DFT results

the scandium copper aluminum oxide ScCu$_{2}$AlO$_{4}$ in #164 was studied in LDA+U, where its volume equals 10.9 Å3/atom.
Within DFT (r2SCAN), cassiterite (tin dioxide) is found to have a hole eff. mass (directional harmonic avg.) of 1.426 m₀.
WGeSi in I4mm was studied in PET-OMat-S (machine-learned potential) (remark: without LO-TO splitting), where its ω$_{max}$(Γ) equals 349 1/cm.
Within PBE+U, ScMnO3 in P63cm is found to have a highest spin moment of any atom of 3.810 Bohr magnetons. Measurements on it find an ordered moment of 4 μB (hexagonal, for Mn, 4.2 K, approximate).
the cadmium mercury telluride CdHg$_{5}$Te$_{6}$ in #5 (+2% biaxial strain in the (001) plane) was studied in GLLB-SC, where its hole eff. mass (directional harmonic avg.) equals 0.695 m₀.
the mercury zinc gallium arsenide HgZnGaAs$_{2}$ in #10 was studied in PET-MAD-S 1.6 (machine-learned potential), where its volume equals 21.1 Å3/atom.
ordered Mg$_{0.25}$Cd$_{0.75}$Se in #38 (+1.5% uniaxial strain along [100]) was studied in DFT (PBE), where its hole eff. mass (directional harmonic avg.) equals 0.251 m₀, its E(ε) − E(0) equals 0.848 meV per atom and its axial stress under uniaxial loading (tensile positive) equals 0.642 GPa.
4H-silicon carbide (+2.4% uniaxial strain along [1-100]) was studied in DFT (PBEsol) (remark: doubtful: the result may have an error that comes from the set-up or the analysis), where its effective mass of electrons equals 0.34 m₀. Experimentally, unstrained SiC (4H, P63mc) has an electron mass of 0.4 m_e (per valley with 3 valleys, used for Richardson constant on (0001)).
Within PBE+U, the europium lutetium oxide EuLu$_{2}$O$_{4}$ in #62 is found to have a magnetization M of 1.00 μB per atom. Measurements on it find a saturation moment per atom of 1 μB (powder, in a saturating field, 1.8 K, SQUID magnetization to 5 T).
Cr3AlB4 in Pmmm (+1.5% uniaxial strain along [010]) was studied in DFT (r2SCAN), where its N(E) within ~0.2 eV of E$_{F}$ equals 0.416 states/eV per atom.
Within DFT (PBEsol), an atomically thin sheet of ordered SnS$_{1.25}$Se$_{0.75}$ (+4.8% biaxial strain in its plane) (remark: doubtful) is found to have an electron affinity χ of 5.40 eV.
CaH2 in Fm-3m (at 3 GPa) was studied in PET-OMat-S+D3(BJ) (machine-learned potential) (remark: without LO-TO splitting), where its ω$_{max}$(Γ) equals 1028 1/cm.
intermetallic CoAg$_{2}$Al in #156 was studied in DFT (PBEsol) (remark: doubtful), where its highest spin moment of any atom equals 1.128 Bohr magnetons.
Within DFT (r2SCAN), the cesium yttrium silver fluoride Cs$_{2}$YAgF$_{6}$ in #225 (+1.5% biaxial strain in the (110) plane) is found to have an E(ε) − E(0) of 1.456 meV per atom and a mean in-plane stress (negative in compression) of 0.779 GPa.
lithium metaborate in #14 (-1% biaxial strain in the (001) plane) was studied in DFT (r2SCAN), where its effective mass of electrons equals 0.63 m₀.
ordered Ge$_{0.25}$Si$_{0.75}$O$_{2}$ in #65 was studied in HSE06@PBE, where its calculated smallest direct gap equals 5.929 eV.
tungsten disulfide in #194 (+2.4% biaxial strain in the (0001) plane) was studied in PBE+D3(BJ), where its ε$_{s}$ equals 12.0.
Ge$_{2}$As$_{2}$S$_{2}$Te$_{3}$ in #8 was studied in DFT (PBE), where its volume equals 27.9 Å3/atom.
Within DFT (PBEsol), the indium yttrium aluminum nitride InYAl$_{2}$N$_{4}$ in #111 is found to have a calculated energy band gap of 1.31 eV.
ScIn3O6 in R3 (-3% uniaxial strain along [0001]) was studied in DFT (PBEsol), where its unit cell dimension a equals 5.508 angstrom, its lattice parameter c equals 14.07 angstrom, its mass density equals 6.542 g/cm³, its mean NN distance equals 2.100 angstrom, its shortest bond length from In to its first coordination sphere equals 2.122 angstrom and its longest In bond length in the first coordination shell equals 2.267 angstrom.
ordered TiGa$_{0.25}$Al$_{0.75}$ in #47 (+1.5% biaxial strain in the (010) plane, other dimensions held) was studied in DFT (PBE) (remark: doubtful), where its E(ε) − E(0) equals 6.120 meV per atom.
Within DFT (PBEsol), ordered Hf$_{0.5}$Ti$_{0.5}$O$_{2}$ in #4 is found to have a volume of 10.4 Å3/atom.
Within DFT (PBE), the barium titanium tin oxide Ba$_{2}$TiSnO$_{6}$ in #123 is found to have a ΔH$_{f}$ of -2.61 eV per atom.
intermetallic PtAgCu$_{3}$ in #160 (+3.6% biaxial strain in the (11-20) plane, other dimensions held) was studied in LDA (VWN), where its N(E) within ~0.2 eV of E$_{F}$ equals 0.354 states/eV per atom.